| Compound | Space group | Method | Result | measured |
|---|---|---|---|---|
| InS | P6₃/mmc | HSEsol | calculated smallest direct gap 1.576 eV | InS (orthorhombic, Pnnm): smallest direct gap = 2.58 eV (single crystal, 10 K, optical absorption) |
| Sn₃GeO₈ | P2/m | mBJ | calculated largest energy gap near the Fermi level 2.895 eV; calculated E_LUMO − E_HOMO 2.895 eV | - |